Computed values

TlCNS in Pbcm, (010) surface, 6.7 Å film; r2SCAN meta-GGA; calculated smallest direct gap: 2.775 eV
Ga5 N2 P2 Sb1 in R3m, (11-20) slab, 3.6 Å thick film; HSE06 hybrid DFT; calculated smallest direct gap: 2.601 eV
Cd1 S3 Sn2 in Imm2, isolated sheet, layer count 2; rVV10; calculated smallest direct gap: 0.926 eV
Cu1 Mg1 P1 in P6_3mc, (11-20) slab, 3.9 Å thick film; r2SCAN+rVV10; calculated smallest direct gap: 0.351 eV
Ca5 Se6 Sr1 in C2/m, (010) slab, 6.3 Å thick film; r2SCAN meta-GGA; calculated smallest direct gap: 1.503 eV
Mg1 Nb2 S4 in Pnnm, (001) slab, 5.0 Å thick film; HSE06 hybrid DFT (remark: doubtful); calculated smallest direct gap: 0.540 eV
K2UO4 in I4/mmm, (001) surface, 19.8 Å film; HSE06 hybrid DFT; calculated smallest direct gap: 4.105 eV
As1 P1 Sr2 Zn1 in Cmc2_1; HSE06 hybrid DFT; calculated smallest direct gap: 1.318 eV; m_h* (harmonic average over directions): 0.347 m_e
Mg2Zn3STe4 in R3m, (11-20) surface, 4.3 Å film; HSE06 hybrid DFT; calculated smallest direct gap: 3.419 eV
Al2 Ca1 Te4 in P4/nbm, (100) slab, 8.0 Å thick film; HSE03; calculated smallest direct gap: 2.591 eV
O2 Sr1 Zn1 in Pnma, (010) slab, 6.6 Å thick film; HSE12; calculated smallest direct gap: 3.582 eV [experiment: O2 Sr1 Zn1 (Pnma): band gap = 3.95 eV (nanostructure, optical absorption edge)]
SnBiSe in P3m1; HSE06 hybrid DFT; calculated smallest direct gap: 0.410 eV